DFT results

- Sr2Zr2O5Te in I422, at 2 GPa: r²SCANh computed VBM–CBM gap 2.50 eV
- TiS2 in P-3m1, no. 164: PBE+D3(BJ) theoretical density 3.458 g/cc, mean nearest-neighbour distance 2.408 Å, unit cell dimension a 3.355 Å, c 5.517 Å, average distance from the Ti site to its 6 nearest neighbors 2.408 Å; vs experiment: density 3.27 g/cm³ (C6), a = 3.407, c = 5.689 Å
- In2GaTe3, sheet: HSE06@PBE computed min. direct gap 2.255 eV
- rock-salt KI, ε = -1.5% along [110], all other strain components zero: DFT (LDA) computed min. direct gap 3.712 eV; vs experiment: unstrained KI (rocksalt, Fm-3m): band gap 6.0 eV
- Al6PAs5 in Pm, no. 6: rSCAN (remark: doubtful: it includes the strain energy of another functional's geometry) ΔEf -0.66 eV/atom
- W2MoS6, two-dimensional (2D) nanosheet, uniaxial strain of +1.2% parallel to the shortest primitive vector: DFT-PBEsol valence band maximum below the vacuum level 5.84 eV
- tetragonal ZrO2, +1% uniaxial strain parallel to [110]: HSE06@PBE computed VBM–CBM gap 6.00 eV; vs experiment: unstrained ZrO2 (tetragonal, P42/nmc): band gap 5.8 eV
- CsSrBr3 in Pnma, no. 62, -1.5% uniaxial strain parallel to [010]: DFT-PBEsol longest Br–X distance (X = first-shell neighbor) 3.019 Å, mean lateral strain ε_lat 0.432 %
- Sr2TiRuO6 in I4/m, no. 87: DFT-PBE volume per atom 12.2 Å³ per atom
- GaNbS4 in R-3m: optB88-vdW ΔEf -0.65 eV/atom
- FeSi-type CoSi, biaxially strained by +2.4% in the (001) plane: DFT-PBEsol volume per atom 10.9 Å³ per atom
- VZrTi2N4 in C2/m, no. 12: DFT (r2SCAN) total magnetic moment per atom 0.18 μB per atom
- NbMoS2Se2 in P3m1, no. 156: PBE+D3(BJ) volume per atom 19.2 Å³ per atom
- ordered ScGa0.5Al0.5O3 in R3, no. 146: MACE-MPA-0 (machine-learned potential) ΔEf -3.09 eV/atom
- Tl2InBr3 in Cmmm, no. 65: HSE06@PBE computed VBM–CBM gap 1.73 eV
- Ag3PO4 in C2/c, on the lattice of Ag3VO4: DFT-PBE computed VBM–CBM gap 0.56 eV
- WRuIrCo in Pmmm, -1.5% uniaxial strain along [100]: MACE-MPA-0 (machine-learned potential) volume per atom 13.6 Å³ per atom
- LuGa2AlO6 in R3, no. 146: PBE0@PBE computed min. direct gap 5.981 eV
- Pt2ZnSn in F-43m, no. 216, under 4 GPa: PET-OMAD-S (machine-learned potential) lowest ω_opt(Γ) (< 0 if imaginary) 104.0 cm^-1
- SnGe in P63mc, -0.8% uniaxial strain along [11-20]: hybrid DFT (HSE06) (remark: doubtful: the step to a band edge, which was taken from another method's bands, may not hold here) computed VBM–CBM gap 0.00 eV
- Sr2HfRuO6 in I4/m, no. 87, +2.25% [110]/[001] shear strain: DFT-PBE (remark: doubtful: the cells may differ in a second way, such as a distortion that only some of them made, so their differences needn't come from the stated change) mean nearest-neighbour distance 2.127 Å, smallest first-neighbour distance of oxygen 1.997 Å, longest O–X distance (X = first-shell neighbor) 2.072 Å
- Se in P3221, no. 154: HSE06@PBE computed min. direct gap 1.893 eV; vs experiment: Se (β, P21/c): band gap 1.74 eV
- NbSSe, sheet, on the lattice of MoSSe: DFT-PBE (remark: doubtful) WF 5.74 eV
- Cu2CdO4 in I41/amd: SevenNet-0 (machine-learned potential) GH 11.15 GPa, aggregate Young's modulus Y (VRH) 31.10 GPa, second-order elastic constant C11 130.1 GPa, second-order elastic constant C12 32.26 GPa, second-order elastic constant C13 28.43 GPa, second-order elastic constant C33 50.09 GPa
- ordered Sn0.375Ge0.375Si0.25 in P3m1, no. 156: SevenNet-l3i5 (machine-learned potential) ΔEf 0.10 eV/atom
- RuCo in Cm, no. 8, -4.5% uniaxial strain parallel to [001]: DFT-PBE total magnetic moment per atom 0.21 μB per atom
- HfSi2O6 in C222, no. 21: DFT (r2SCAN) volume per atom 16.8 Å³ per atom
- AlBN2 in P3m1, no. 156, biaxially strained by -2% in the (0001) plane: WC strain energy Es 12.61 meV per atom, mean in-plane stress σ∥ (positive = tensile) -12.78 GPa
- Ni4Cu3Al7 in P3m1: MACE-MPA-0 (machine-learned potential) volume per atom 13.7 Å³ per atom
- Ti3Nb2Cu5 in P3m1: PET-OMat-S (machine-learned potential) ΔEf 0.14 eV/atom
- cubic BaZrO3 in Pm-3m, +1.6% biaxial strain in the (110) plane: PET-OMAD-S (machine-learned potential) volume per atom 14.9 Å³ per atom; vs experiment: unstrained BaZrO3 (Pm-3m): volume 14.73 Å³/atom (diffraction)
- ordered Ge0.5Si0.5O2 in Pmn21, no. 31, +1.5% [001]/[100] shear strain: DFT-PBEsol electron effective mass 0.37 m0